In the lab, unstrained CoGa (Pm-3m) shows a volume of 11.98 Å³/atom (diffraction). Calculations on CsCl-type CoGa (-0.75% biaxial strain in the (111) plane) with AM05 yield a cell volume per atom of 11.3 Å^3/atom.
With PBEsol, we obtain for InLiO$_2$ [P6$_3$/mmc] (on the lattice of YLiO2) (remark: doubtful) a hole effective mass (harmonic mean over directions) of 2.018 m₀.
Measurements on CaZrSi2O7 (C2) find a volume of 12.38 Å³/atom (diffraction). Calculations on CaZrSi2O7 [C2] with PBEsol yield a cell volume per atom of 12.4 Å^3/atom.
In the lab, Al6C3N2 (R-3m) shows a volume of 11.08 Å³/atom (diffraction). Calculations on Al$_6$C$_3$N$_2$ [R$\bar{3}$m] with SCAN+rVV10 yield a cell volume per atom of 11.1 Å^3/atom.
With r2SCAN, we obtain for AgNaSc$_2$Te$_4$ [Ima2] an E$_{form}$ of -1.10 eV per atom.
With LDA, we obtain for CoNb [Pnma] a DOS within ~0.4 eV of E$_F$ of 1.065 states/eV per atom.
Calculations on orthorhombic Li2Al2SeS3 [Amm2, #38] (P1 order with 50% unlike pairs) with r2SCAN yield a configurational energy (C2 ordering taken as zero) of 132.5 meV atom⁻¹.
Calculations on Co2NiIrAl4 [Pmm2] with MACE-MPA-0 (machine-learned potential) yield a G$_{VRH}$ of 94.95 GPa, a modulus of elasticity (Hill average) of 245.7 GPa, a ν$_H$ of 0.294, a longitudinal wave speed c$_L$ in a polycrystal of 6.367 km/s, a v$_t$ (polycrystal) of 3.439 km/s and a Debye temperature Θ$_D$ from the average sound velocity of 494.7 K.
With rVV10, we obtain for C$_6$H$_4$F$_8$N$_2$O$_6$ [P$\bar{1}$] (+1.6% biaxial strain in the (100) plane, other dimensions held) an energy difference ΔE with respect to the unstrained lattice of 0.647 meV atom⁻¹ and a mean biaxial stress (tension positive) of 0.542 GPa.
Calculations on Cd$_5$S$_3$Se$_3$Zn [P3m1] with PBEsol yield an E$_{form}$ of -0.58 eV per atom.
Calculations on AlNSeZn [R3m] with MACE-MPA-0 (machine-learned potential) yield an elastic stiffness constant C$_{44}$ of 34.94 GPa, a ν$_H$ of 0.329, a longitudinal wave speed c$_L$ in a polycrystal of 5.601 km/s, a v$_t$ (polycrystal) of 2.829 km/s and a Debye temperature Θ$_D$ from the average sound velocity of 377.1 K.
Calculations on AgO$_7$S$_2$Ta [Cmcm] (+1.6% biaxial strain in the (100) plane) with r²SCAN+D3(BJ) yield a calculated E$_{gap}$ of 2.61 eV.